First-principles data

Compound, Symmetry, Case, Method, Remark, Result, experimental value
rhombohedral NbKO3, R3m, -1% biaxial strain parallel to (0001), DFT (PBE), -, average volume per atom 13 Å³ per atom, unstrained NbKO3 (P4mm): volume 12.98 Å³/atom (diffraction)
CuPb2Tl2O6, I4/mmm, -, PBE+rVV10L+U, -, electronic DOS in a window of about ±0.4 eV centered on the Fermi energy 0.087 states/eV per atom, -
Sn3SiO8, C2, -, PBE0@PBE, -, computed minimum direct energy gap 4.521 eV, -
HgCd2MgO4, R3m, -, DFT (PBEsol), -, computed energy gap 0.0 eV, -
Sn2AgIrHf2, R3m, -, HSE06@PBE, -, computed energy gap 1.0 eV, -
Zn2AuCuGe2, R3m, -, DFT (PBEsol), -, average volume per atom 17 Å³ per atom, -
GaB3N2As2, Pmm2, -, rVV10, -, d_max from As to its first coordination shell 2.145 angstrom, -
Ta5Nb, P2/m, +0.5% biaxial strain in the (001) plane, r2SCAN meta-GGA, -, electronic DOS in a window of about ±0.2 eV centered on the Fermi energy 1.245 states/eV per atom; strain energy 0.720 meV/atom; avg. in-plane stress (+ = tension) 1.360 GPa, -
NbTa2AsO10, Amm2, -, DFT (PBE), -, computed minimum direct energy gap 3.199 eV, -
WHfO5, Pmn2_1, -, r2SCAN meta-GGA, doubtful: it includes the strain energy of another functional's geometry, ΔEf -2.8 eV/atom, -
Co2Mo, Fd-3m, -0.75% axial strain in the [001] direction, EAM (force field), -, average volume per atom 13 Å³ per atom, -
Fe14CoNi, Cmmm, "-1.5% biaxial strain in the (001) plane, other dimensions held", EAM (force field), -, strain energy 6.954 meV/atom; avg. in-plane stress (+ = tension) -6.601 GPa, -